In the lab, MgCaC2O6 (R-3) shows a C33 of 115 GPa (Brillouin scattering), a C44 of 39.8 GPa (dolomite, 298 K), a Poisson's ratio of 0.292 (trigonal, 298 K, Hill average from measured single-crystal stiffnesses, ultrasonic pulse), a longitudinal speed of sound of 7.05 km/s (dolomite, isotropic polycrystalline average), a transverse speed of sound of 4.23 km/s (dolomite, isotropic polycrystalline average) and a Debye temperature of 602.5 K (single crystal, 298 K, from elastic constants, Hill average from single-crystal elastic constants, ultrasonic pulse).
Task: estimate the DFT-PBEsol result for dolomite (MgCaC2O6).
Answer: elastic stiffness coefficient c33 110.8 GPa, elastic stiffness coefficient c44 41.06 GPa, Poisson's ratio (Hill) 0.295, longitudinal sound velocity vl (polycrystalline) 7.398 km/s, transverse elastic wave velocity in the polycrystal 3.990 km/s and θD from elastic constants 603.2 K

Q: What does DFT-PBEsol give for GaAuPdSb in #156 (remark: without LO-TO splitting)?
A: The top zone-centre optical mode is 189 cm-1.

Q: What does DFT-r2SCAN give for calcium magnesium nitride in #164?
A: The average volume per atom is 13.1 Å3/atom.

Q: What does PET-OMAD-S (machine-learned potential) give for face-centered tetragonal indium (+3% uniaxial strain parallel to [100]) (remark: doubtful)?
A: The strain energy is 0.721 meV per atom and the uniaxial tensile stress (negative in compression) is 0.297 GPa.

Q: What does DFT-r2SCAN give for WTaSi in #156?
A: The average volume per atom is 16.6 Å3/atom.

Task: estimate the DFT-PBEsol result for rhodium dioxide in #136 (at 1.5 GPa).
Answer: (V − V0)/V0 -0.561 %

Q: What does HSE06@PBE give for famatinite-type Ga3InP4 (constrained to the InAl3P4 lattice)?
A: The calculated electronic band gap is 2.12 eV.

Experimentally, In0.25Ga0.75As (alloy, F-43m) has a band gap of 1.18 eV (film, strained on GaAs, optical measurement).
Task: estimate the GW (G0W0 from PBE) result for Ga3InAs4 in #115.
Answer: calculated electronic band gap 0.85 eV

Task: estimate the DFT-PBEsol result for potassium telluride in #225 (at 4.5 GPa).
Answer: Poisson's ratio (Hill) 0.430, longitudinal sound velocity vl (polycrystalline) 3.513 km/s, transverse elastic wave velocity in the polycrystal 1.234 km/s and θD from elastic constants 126.5 K

Measurements on MoP (P-6m2) find a volume of 14.35 Å³/atom (diffraction).
Q: What does DFT-r2SCAN give for molybdenum phosphide in #187?
A: The average volume per atom is 14.4 Å3/atom.

Q: What does DFT-PBEsol give for AlAgPtRu in #216?
A: The elastic stiffness coefficient c44 is 93.87 GPa, the direction-averaged ωp is 4.866 eV, the ρ × λ (directional average) is 7.925 10⁻¹⁶ Ω m², the Poisson's ratio (Hill) is 0.376, the longitudinal sound velocity vl (polycrystalline) is 4.787 km/s and the transverse elastic wave velocity in the polycrystal is 2.133 km/s.

Task: estimate the MS2 result for HfSiC2 in #156 (remark: doubtful: it includes the strain energy of another functional's geometry).
Answer: formation energy 0.01 eV per atom

Task: estimate the GFN1-xTB (tight binding) result for SnSi3 in #156 (-2.4% biaxial (0001) strain at constant perpendicular cell length).
Answer: strain energy 15.82 meV per atom and average in-plane stress (σxx + σyy)/2 (tensile > 0) -4.561 GPa

Measurements on HgTe (F-43m) at ambient pressure find a band gap of 0.0 eV (300 K).
Task: estimate the PBEsol0 result for coloradoite (mercury telluride) (at 6 GPa).
Answer: calculated electronic band gap 0.84 eV

Q: What does PET-OMAD-S (machine-learned potential) give for cubic barium fluoride (+1.5% uniaxial strain parallel to [110])?
A: The strain energy is 0.830 meV per atom and the uniaxial tensile stress (negative in compression) is 0.887 GPa.

Measurements on AlN (P63mc) find a thermal conductivity of 2.5 W/(cm K) (single crystal, 300 K, grown by sublimation). Measurements on unstrained AlN (P63mc) find a thermal conductivity of 285 W/(m K) (295 K). Measurements on unstrained AlN (wurtzite, P63mc) find a thermal conductivity of 2.5 W/(cm K) (single crystal, 300 K).
Task: estimate the DFT-PBEsol result for wurtzite aluminum nitride ((0001) plane strained biaxially by -2%).
Answer: lowest zone-centre optic mode frequency (negative when imaginary) 224.5 cm-1, direction-averaged lattice contribution to the thermal conductivity at 300 K 363.1 W/mK, in-plane (⊥ c) lattice thermal conductivity at 300 K 375.0 W/mK, κL along the c axis at 300 K 339.5 W/mK and Tr(κL)/3 at 300 K with zero isotopic mass variance 363.7 W/mK

As measured, CsI (Pm-3m) has a = 4.56 Å (CsCl type (B2), 298 K) and a density of 4.51 g/cm³ (CsCl type).
Task: estimate the DFT-PBEsol result for CsCl-type CsI in Pm-3m.
Answer: lattice parameter along the a axis 4.513 Å, mass density 4.694 g/cm3, avg. NN distance rNN 3.908 Å and mean separation ⟨d⟩ between cesium and its 8 closest neighbors 3.908 Å

Q: What does DFT-PBE give for InAg2Au in #164?
A: The density of states within about 0.2 eV of the Fermi energy is 0.287 states/eV per atom, the average Fermi velocity is 10.72 10⁵ m/s, the direction-averaged ωp is 8.054 eV, the basal-plane Drude plasma energy ħω_p is 8.383 eV, the ħω_p,c is 7.352 eV and the ρ × λ (directional average) is 9.733 10⁻¹⁶ Ω m².

Task: estimate the DFT-r2SCAN result for nickel disilicide in #225.
Answer: lowest zone-centre optic mode frequency (negative when imaginary) 318.1 cm-1, electron-phonon coupling constant λ 0.269 and electron mean free path λ (300 K) 14.25 nm

Q: What does PET-MAD-S 1.6 (machine-learned potential) give for CdO in Fm-3m (+2.4% uniaxial strain along [111], other dimensions held)?
A: The strain energy is 5.044 meV per atom and the uniaxial tensile stress (negative in compression) is 5.143 GPa.

Measurements on InN (P63mc) find a C11 of 225 GPa (film, grazing-incidence inelastic x-ray scattering), a C13 of 108 GPa (film, grazing-incidence inelastic x-ray scattering) and a C33 of 265 GPa (film, grazing-incidence inelastic x-ray scattering). Measurements on InN (P63mc) at ambient pressure find a C12 of 104 GPa (298 K).
Task: estimate the DFT-PBEsol result for w-indium nitride (at 20 GPa).
Answer: Hill shear modulus 41.80 GPa, aggregate Young's modulus Y (VRH) 118.0 GPa, elastic stiffness coefficient c11 284.7 GPa, elastic stiffness coefficient c12 204.8 GPa, elastic stiffness coefficient c13 183.9 GPa and elastic stiffness coefficient c33 281.7 GPa

Task: estimate the DFT-PBEsol result for AlInSc2N4 in #160.
Answer: lattice parameter along the a axis 3.129 Å, c-axis length 30.54 Å, mass density 5.535 g/cm3 and avg. NN distance rNN 2.184 Å

Task: estimate the DFT-PBEsol result for Ga3P2Sb in #156.
Answer: bulk elastic modulus 69 GPa

Task: estimate the PET-MAD-S 1.6 (machine-learned potential) result for Ca2BaSb2 in #164.
Answer: formation energy -1.30 eV per atom